Q: What does PBEsol+SOC give for NaOsF6 (space group #166)?
A: The net magnetic moment is 0.35 μB/atom.

Task: estimate the vdW-DF-cx result for Rb2HfCl2I4 (space group C2/m) (+1% uniaxial strain along [100]).
Answer: volume 37.3 Å³/atom

Task: estimate the r2SCAN meta-GGA result for Cu2Ge (space group Fm-3m).
Answer: density of states within about 0.2 eV of the Fermi level 0.369 states/eV per atom and mean Fermi velocity 10.73 10⁵ m/s

Q: What does r2SCAN meta-GGA give for InGa3Al3P7 (space group #160)?
A: The lowest optical phonon at the zone centre (negative if imaginary) is 44.38 cm⁻¹ and the lattice thermal conductivity along the c axis at 300 K is 17.10 W/(m K).

Q: What does B3PW91 give for MgCd2PbSSe3 (space group #6)?
A: The volume is 29.4 Å³/atom.

Q: What does r2SCAN meta-GGA give for YZrAs2 (space group R-3m)?
A: The density of states within about 0.2 eV of the Fermi level is 0.416 states/eV per atom and the mean Fermi velocity is 5.945 10⁵ m/s.

Task: estimate the HSE06 hybrid DFT result for orthorhombic perovskite MgGeO3.
Answer: calculated smallest direct gap 4.993 eV
When MgGeO3 (Pbca) is measured, the optical gap is 5.68 eV (polycrystal, 295 K, diffuse reflectance).

Q: What does r²SCAN+D3(BJ) give for ScIn3Se6 (space group #160)?
A: The calculated band gap is 0.63 eV.

Q: What does TASK give for Ga3AlBAs5 (space group #160)?
A: The mean electron effective mass is 0.11 m_e.

Task: estimate the DFT (PBEsol) result for PdAuAgIn2 (space group #156).
Answer: lowest optical phonon at the zone centre (negative if imaginary) 59.38 cm⁻¹

Task: estimate the HSE06 hybrid DFT result for Ti3Mo2 (space group R-3m).
Answer: volume 16.2 Å³/atom

Q: What does r²SCAN0 give for LiCdSb (space group P63mc)?
A: The calculated band gap is 1.57 eV.

Q: What does rVV10 give for SnSb2S2Te2 (space group #160) (+0.8% [1-100] uniaxial strain) (remark: without LO-TO splitting)?
A: The highest zone-center phonon frequency is 220 cm-1.

Task: estimate the r2SCAN meta-GGA result for RuSn (space group P63/mmc) (remark: without LO-TO splitting).
Answer: highest zone-center phonon frequency 193 cm-1

Q: What does DFT (PBEsol) give for BaHfRuAs2 (space group I-4m2) (remark: without LO-TO splitting)?
A: The highest zone-center phonon frequency is 240 cm-1.

Task: estimate the DFT (PBEsol) result for Sc2Ti2SiGe (space group #74).
Answer: bulk modulus 107 GPa